DFT results

rVV10 gives AlPSe₃ in R3, no. 146 a formation energy of -0.35 eV per atom. HSE06 gives a (112̄0)-oriented magnesium cyanamide surface in P6₃/mmc, no. 194 (6.5 Å slab) a mean distance to the nearest neighbour of 1.435 Å, a distance between the film's outermost nuclei of 5.054 Å and a shortest distance between two atoms of 1.215 Å. r2SCAN gives a (110)-oriented NdIrP surface in I4₁md, no. 109 (4.3 Å slab) a surface energy of 1.20 J/m². HSE06+D3(BJ) predicts that an atomically thin sheet of WMo₄S₄Se₆ in Cm, no. 8 (1L) (remark: doubtful) has an ionization potential of 6.05 eV. r²SCAN+SOC predicts that a phosphorus atom occupying an antimony lattice site (P_Sb) in Ba₆PtSb₂ in P31m, no. 157 (1 in every 6 substituted) has a density of states within about 0.4 eV of the Fermi level of 0.849 states/eV per atom. HSE06 gives a germanium atom occupying an indium lattice site (Ge_In) (next to 2 P and 2 Te) in AgIn₃P₂Te₂ in P4̄m2, no. 115 (1 in every 12 substituted) a calculated gap between filled and empty levels of 0.000 eV. BLYP predicts that an atomically thin sheet of VPt₃S₄Se₄ has a largest spin moment on one atom of 1.135 μB. HSE03 predicts that a neutral interstitial carbon atom (Cᵢ) in Au₅Ag in P4/mmm, no. 123 (supercell of 24 atoms) has a density of states within about 0.4 eV of the Fermi level of 0.267 states/eV per atom. HSE06 gives a (112̄0)-oriented SrZn₂P₂ surface in P3̄m1, no. 164 (4.0 Å slab) a calculated band gap of 2.19 eV. In experiments on bulk SrZn2P2 (P-3m1), the band gap is 1.7 eV (powder, diffuse reflectance). LDA predicts that the (11-20) surface of RbCdInCl6 in P312 (6.7 Å film) has an ionization potential of 7.47 eV. HSE06 predicts that a (010)-oriented Sc₄AsTe₄ surface in C2/m, no. 12 (8.0 Å slab) has a calculated band gap of 0.00 eV. PBEsol gives Ge₃SeTe₂ in P3m1, no. 156 (remark: doubtful) a hole mass (harmonic mean over directions) of 0.078 m_e. PET-OMat-S (machine-learned potential) predicts that FeNi₄Al₃ in Cmmm, no. 65 (remark: not the ground state; doubtful: the cell and its end members may not have kept one structure) has an energy of mixing from Fe5Al3 and Ni5Al3 in the Cmmm structure of 13.18 meV/atom. HSE06 predicts that a nitrogen atom occupying an oxygen lattice site (N_O) (site 2 of 2) in a sheet of molybdenum(VI) dichloride dioxide (1 in every 8 substituted) has a substitution energy of 4.72 eV. MACE-MPA-0 (machine-learned potential) predicts that Si₄CSn₃ in Cm, no. 8 has a shear modulus (Hill average) of 21.85 GPa, a Young's modulus (Hill average) of 57.60 GPa, a highest zone-centre vibration of the computed cell of 588.1 cm⁻¹, a Poisson's ratio (Hill average) of 0.318, a longitudinal speed of sound in a polycrystal of 4.173 km/s and a transverse speed of sound in a polycrystal of 2.156 km/s. HSE06 gives the neutral oxygen self-interstitial (Oᵢ) in SrCaGa₄O₈ in Imm2, no. 44 (supercell of 28 atoms) a largest shift of a host atom of 0.918 Å. MS0 gives La2ScIr4Ga3 in C222 a density of states within about 0.4 eV of the Fermi level of 0.525 states/eV per atom. PBEsol predicts that Pt substituting for Ge in β-MoGe2 in I4/mmm (1 in 18) has a density of states within about 0.4 eV of the Fermi level of 0.402 states/eV per atom. r2SCAN predicts that K₂I₃Br in C2/m, no. 12 has a highest zone-centre vibration of the computed cell of 164.1 cm⁻¹. HSE06 gives a neutral Rh vacancy (site 2 of 2) in Ba5Rh2Au in Fmmm (32-atom cell, from the pure elements) (remark: doubtful: it includes the strain energy of another functional's geometry) a formation energy of 0.78 eV. r2SCAN predicts that YRh₂Sn in P4/mmm, no. 123 has a density of states within about 0.4 eV of the Fermi level of 0.575 states/eV per atom. PBEsol predicts that a (100)-oriented Co₆Pd surface in I4/mmm, no. 139 (5.1 Å slab) has a calculated band gap of 0.00 eV. r2SCAN gives BaCuAs in I41md a formation energy of -0.87 eV per atom. r2SCAN predicts that Ta2V2CN3 in P3m1 has a formation energy of -0.70 eV per atom. r2SCAN gives a neutral Pb vacancy (site 1 of 2) in PbSnSe2 in P-1 (24-atom cell, from the pure elements) (remark: doubtful: the cells may differ in a second way, such as a distortion that only some of them made, so their differences needn't come from the stated change) a formation energy of 1.23 eV. r2SCAN predicts that Mg₃Ir₂RhGa₃ in P6̄2m, no. 189 has a lattice constant a of 7.250 Å, a lattice constant c of 3.056 Å, a density of 9.185 g/cm³, a mean distance to the nearest neighbour of 2.639 Å and a shortest distance between two atoms of 2.592 Å. SevenNet-0 (machine-learned potential) predicts that Tc₂PdPtO₈ in P1̄, no. 2 has a shear modulus (Hill average) of 55.46 GPa, a Young's modulus (Hill average) of 152.3 GPa, a highest zone-centre vibration of the computed cell of 712.2 cm⁻¹, an energy of mixing from TcPdO4 and TcPtO4 in the P21/c structure of -5.899 meV/atom, a Poisson's ratio (Hill average) of 0.373 and a longitudinal speed of sound in a polycrystal of 5.985 km/s. PET-OMat-S (machine-learned potential) predicts that Ru3RhCo3 in R3m has an elastic constant C44 of 116.4 GPa, a Poisson's ratio (Hill average) of 0.255, a longitudinal speed of sound in a polycrystal of 6.074 km/s, a transverse speed of sound in a polycrystal of 3.483 km/s and an elastic Debye temperature of 493.0 K. r²SCAN+SOC predicts that a neutral gold antisite on the zinc site (Au_Zn) in Au₂AgZn in P4/mmm, no. 123 (32-atom simulation cell, with respect to the elemental phases) (remark: doubtful: it includes the strain energy of another functional's geometry) has a formation energy of 0.64 eV. r2SCAN predicts that a (100)-oriented V₅Ru₂ surface in C2/m, no. 12 (9.3 Å slab) has a work function of 3.99 eV. HSE06+D3(BJ) predicts that an antimony atom occupying a selenium lattice site (Sb_Se) (site 6 of 6) in In₇GaTe₂Se₆ in Pm, no. 6 (1 in every 12 substituted) has a calculated widest gap near the Fermi level of 0.463 eV and a calculated gap between filled and empty levels of 0.000 eV. PBEsol gives a neutral Hg-on-Te antisite (site 3 of 4) in Hg2ZnSTe2 in Cm (36-atom cell, from the pure elements) a formation energy of 1.20 eV.